crystal; symmetry; method; remark; result; measured
Sr11(CN2)2N6; P4_2/mnm; r2SCAN; -; "E_hull 0.0 meV atom⁻¹; cohesive energy E_c 4.41 eV per atom; density 4.10 g/cm^3"; -
Ce(PO4)Cl; C2/m; r2SCAN; -; "⟨q_Bader⟩(Ce) 2.50 e; ⟨q_Bader⟩(P) 3.89 e; ⟨q_Bader⟩(O) -1.45 e; ⟨q_Bader⟩(Cl) -0.57 e"; -
Zr2Fe2GeSiC; Cm; r2SCAN; -; "average atomic basin volume of zirconium from Bader analysis 13.7 Å^3; average atomic basin volume of iron from Bader analysis 11.8 Å^3; average atomic basin volume of germanium from Bader analysis 19.3 Å^3; average atomic basin volume of silicon from Bader analysis 17.8 Å^3; average atomic basin volume of carbon from Bader analysis 12.4 Å^3"; -
VMo; Pm-3m; r2SCAN; -; d_NN(V–Mo) 2.65 angstrom; -
Zr6TiAs2; P-62m; r2SCAN; metallic, and in good metals electrons carry most of the heat; "Pugh's ratio B/G 2.04; longitudinal elastic wave velocity (v_l) 5.30 km/s; transverse wave speed c_T 2.89 km/s; mean sound speed 3.22 km/s; T_D 350 K; lower limit of lattice thermal conductivity 0.82 W/mK"; -
Pd12P5; I4/m; r2SCAN; -; DOS at E_F 0.45 per eV per atom; -
potassium manganese fluoride; I4/mcm; r2SCAN+U; -; "maximum spin moment within an atomic sphere 4.24 μ_B; mean spin-splitting energy over the uppermost 1 eV of the occupied bands 0.001 eV; splitting between spin-up and spin-down bands averaged over the bottom 1 eV of empty states 0.002 eV; stabilization energy of the best altermagnetic state over the best competing magnetic state 4.8 meV per magnetic atom"; KMnF3 (Pnma): ordered moment 4.8 μB (for Mn, 10 K, neutron powder diffraction)
C9H10AgNO3; P2_1; r2SCAN+rVV10; -; "electron DOS mass m_de 3.6 m0; N_C (300 K) 1.7e+20 cm⁻³; CB1–CB2 separation 0.00 eV; effective mass of holes 2.3 m0; hole DOS mass m_dh 2.2 m0; N_V (300 K) 8.2e+19 cm⁻³"; -
TaCoAu; Cmcm; r2SCAN; -; maximum spin moment within an atomic sphere 1.17 μ_B; -
Ag5GaTe6; C2/m; r2SCAN+rVV10; -; "Drude plasma frequency 3.65 eV; r.m.s. Fermi speed 5.30 ×10⁵ m/s; resistivity–mean free path product (ρλ) 21.1 ×10⁻¹⁶ Ω m²; plasma frequency along the direction where it is lowest 3.40 eV; largest intraband plasma frequency 3.86 eV; product of resistivity and electron mean free path along the most favourable axis 19.3 ×10⁻¹⁶ Ω m²"; -
Pd2Cu5Au; I4/mmm; r2SCAN; -; enthalpy of formation -0.09 eV per atom; -
Ca2IrSb2; C2/m; r2SCAN+rVV10; -; "⟨q_Bader⟩(Ca) 1.38 e; ⟨q_Bader⟩(Ir) -1.51 e; ⟨q_Bader⟩(Sb) -0.63 e"; -
AgMnSe2; R3m; r2SCAN; -; "11 component of the elastic stiffness tensor in Voigt notation 82.2 GPa; 12 component of the elastic stiffness tensor in Voigt notation 40.2 GPa; 13 component of the elastic stiffness tensor in Voigt notation 53.9 GPa; 33 component of the elastic stiffness tensor in Voigt notation 127 GPa; 44 component of the elastic stiffness tensor in Voigt notation 7.4 GPa; 14 component of the elastic stiffness tensor in Voigt notation -8.2 GPa"; -
WRhIr2; Amm2; r2SCAN; -; "real permittivity ε′ at 633 nm 19; imaginary part of the dielectric function at 633 nm 34"; -
SrCaN; C2/m; r2SCAN+rVV10; -; bulk modulus K 32 GPa; -
SrGa3Sn; Imm2; r2SCAN; -; "Sn 5p orbital occupancy per atom 2.9; occupied Sn 5p band center relative to the Fermi level -3.30 eV"; -